Calculated properties

PET-OMAD-S (machine-learned potential) run on B2PSb in No. 160, at a pressure of 12 GPa finished: cell volume per atom = 13 Å³/atom
HSE06 hybrid DFT run on Mg2SiO4 (magnesium orthosilicate) in No. 164 finished: calculated energy band gap = 6.7 eV [experiment: Mg2SiO4 (forsterite, olivine, Pnma): band gap = 8.8 eV (approximate)]
MACE-MPA-0 (machine-learned potential) run on Zn5S2Te3 in No. 119 finished: ΔHf = -0.6 eV per atom
DFT-LDA run on GeSi3C6 in Cm, at 15 GPa finished: average DOS within approximately ±0.2 eV of the Fermi level = 0.162 states/eV per atom
PET-MAD-S 1.6 (machine-learned potential) run on InGa6Sb5As2 in R3m finished: lowest optical phonon frequency at Γ (imaginary shown as negative) = 26.90 cm-1
DFT (PBEsol) run on Al3CdN in No. 221, in the CdSc3N lattice finished: lowest optical phonon frequency at Γ (imaginary shown as negative) = -198.1 cm-1
DFT (PBEsol) run on ZnFeBaF6 in No. 149 finished: ΔHf = -2.7 eV per atom
PET-OMat-S (machine-learned potential) run on CdZn5Se6 in No. 157 finished: cell volume per atom = 25 Å³/atom
r2SCAN+D3(BJ) run on AuV4C2S in No. 187 finished: average DOS within approximately ±0.2 eV of the Fermi level = 0.663 states/eV per atom
SCAN+rVV10 run on Mg2Cd2S3Se in No. 160 finished: ΔHf = -1.2 eV per atom
DFT-LDA run on In4Se5S in Cm, +1.2% uniaxial strain along [010] finished: cell volume per atom = 24 Å³/atom
r2SCAN meta-GGA run on Cd3BeSe4 in No. 121 finished: cell volume per atom = 25 Å³/atom
DFT (PBEsol) run on Ir2Al3 in I4/mmm (remark: without LO-TO splitting) finished: highest-frequency Γ mode without LO–TO splitting = 413 cm-1
DFT-LDA run on Cd5S3Te2 in No. 119 finished: ΔHf = -0.5 eV per atom
PBEsol+DMFT run on GaAlMnTi in No. 139 finished: largest long-lived d-shell local moment in the paramagnetic state = 2.471 Bohr magnetons, largest equal-time local magnetic moment of any d shell = 2.906 Bohr magnetons
DD-PBE0 run on half-Heusler IrTaGe, (110) plane strained biaxially by +2.4%, remaining dimensions unchanged finished: calculated energy band gap = 1.2 eV [experiment: unstrained IrTaGe (cubic half-Heusler (LiAlSi-type), F-43m): band gap = 1.64 eV (ceramic, 300 K, UV-vis diffuse reflectance)]
r2SCAN+rVV10 run on Ni2TaTi3 in No. 42 finished: cell volume per atom = 15 Å³/atom
PET-OMAD-S (machine-learned potential) run on Al2GaP2As in No. 156, +2% [11-20] uniaxial strain, lateral dimensions fixed finished: E(ε) − E(0) = 3.566 meV/atom, uniaxial stress σ (positive in tension) = 2.654 GPa
DFT (PBEsol) run on WHf2 in No. 139 finished: cell volume per atom = 19 Å³/atom
DFT (PBEsol) run on AlIn5As2Sb4 in No. 156, (0001) plane strained biaxially by +2% finished: cell volume per atom = 32 Å³/atom
DFT (PBEsol) run on Ag4V in No. 69 (remark: doubtful: a missing or small moment may come from starting with too little spin, or none) finished: average DOS within approximately ±0.4 eV of the Fermi level = 0.723 states/eV per atom, Γ-point frequency of the computational cell's topmost phonon branch = 229.7 cm-1
DFT (PBEsol) run on Mg2Cd2HgTe5 in Imm2 finished: bulk modulus K = 39 GPa
DFT (PBEsol) run on BiZr2Sb in No. 160 finished: lowest optical phonon frequency at Γ (imaginary shown as negative) = 107.1 cm-1
PBEsol+D3(BJ) run on Zn4S2SeTe in No. 121 finished: calculated direct gap Eg,dir = 1.232 eV